Simulation summary

InAlPSb [P3m1], Cd substituting for In, 1 in 9 by r2SCAN meta-GGA -> average DOS within approximately ±0.4 eV of the Fermi level 0.099 states/eV per atom
CoFe7 [Im-3m], zinc incorporated on the iron sublattice (Zn_Fe) (next to 8 Fe), doped with 14.3% zinc by LAK -> average DOS within approximately ±0.4 eV of the Fermi level 0.321 states/eV per atom, spin polarisation of the electronic states near the Fermi level -22.14 %, net magnetic moment of the simulation cell (spin only) 17.6 μ_B, highest spin moment of any atom 2.799 μ_B
CoMo4Ni2Pt [P4/mmm] by BLYP -> average DOS within approximately ±0.4 eV of the Fermi level 0.914 states/eV per atom, spin polarisation of the electronic states near the Fermi level 5.53 %, highest spin moment of any atom 0.790 μ_B
lautite (AsCuS), neutral copper-on-sulfur antisite (Cu_S), 24-atom supercell by GGA-PBEsol -> average DOS within approximately ±0.4 eV of the Fermi level 0.183 states/eV per atom
MoN2W [P3m1], oxygen incorporated on the nitrogen sublattice (O_N) (site 4 of 4), 1 out of 16 by r2SCAN meta-GGA -> average DOS within approximately ±0.4 eV of the Fermi level 0.334 states/eV per atom
PtRe2RuSi2 [Pmn2_1] by RPBE -> average DOS within approximately ±0.4 eV of the Fermi level 0.542 states/eV per atom
Hf3N4Nb [Pm-3m], neutral nitrogen vacancy defect (Vac_N) (next to 4 Hf and 2 Nb), 32-atom supercell by RPBE -> average DOS within approximately ±0.4 eV of the Fermi level 0.346 states/eV per atom
CuPd3 [I4/mmm], neutral palladium vacancy defect (Vac_Pd) (site 2 of 2), 32-atom supercell by GGA-PBEsol (remark: doubtful) -> average DOS within approximately ±0.4 eV of the Fermi level 1.030 states/eV per atom
KLaO4Ru [I4mm], nitrogen incorporated on the oxygen sublattice (N_O) (next to 1 Ru), +3% equibiaxial strain parallel to (001), N doping level 5% by GGA-PBEsol -> average DOS within approximately ±0.4 eV of the Fermi level 0.658 states/eV per atom
Nb4S3Se5 [P3m1], bromine incorporated on the selenium sublattice (Br_Se) (site 5 of 5), 1 out of 15 by PBE+D3(BJ) (remark: doubtful) -> average DOS within approximately ±0.4 eV of the Fermi level 0.683 states/eV per atom
AlAs2AuLi2 [R3m], cadmium incorporated on the lithium sublattice (Cd_Li) (10-fold site), doped with 25% cadmium by WC (remark: doubtful: this method may have relaxed the cell to another structure than the given one) -> average DOS within approximately ±0.4 eV of the Fermi level 0.252 states/eV per atom
Cu2FeGeS4 [I-42m] by GGA-PBEsol -> average DOS within approximately ±0.4 eV of the Fermi level 0.354 states/eV per atom, spin polarisation of the electronic states near the Fermi level -46.94 %, highest spin moment of any atom 2.900 μ_B [observed: ordered moment 3.5 μB (for Fe, give or take 0.3, at 4.2 K, by neutron diffraction, on a powder)]
zirconium monosulfide [Pmmn], hafnium incorporated on the zirconium sublattice (Hf_Zr), +1% equibiaxial strain parallel to (100), Hf doping level 6.25% by GGA-PBEsol -> average DOS within approximately ±0.4 eV of the Fermi level 0.616 states/eV per atom
TiSnTe4 [P3m1], Sb substituting for Ti, 1 in 4 by DFT-LDA -> average DOS within approximately ±0.4 eV of the Fermi level 0.551 states/eV per atom
NbO3S5TaW2 [Cm] by TPSS -> average DOS within approximately ±0.4 eV of the Fermi level 0.370 states/eV per atom
CGeSiSn [R3m], neutral tin vacancy defect (Vac_Sn), 28-atom supercell by revPBE+D3(BJ) -> average DOS within approximately ±0.4 eV of the Fermi level 0.251 states/eV per atom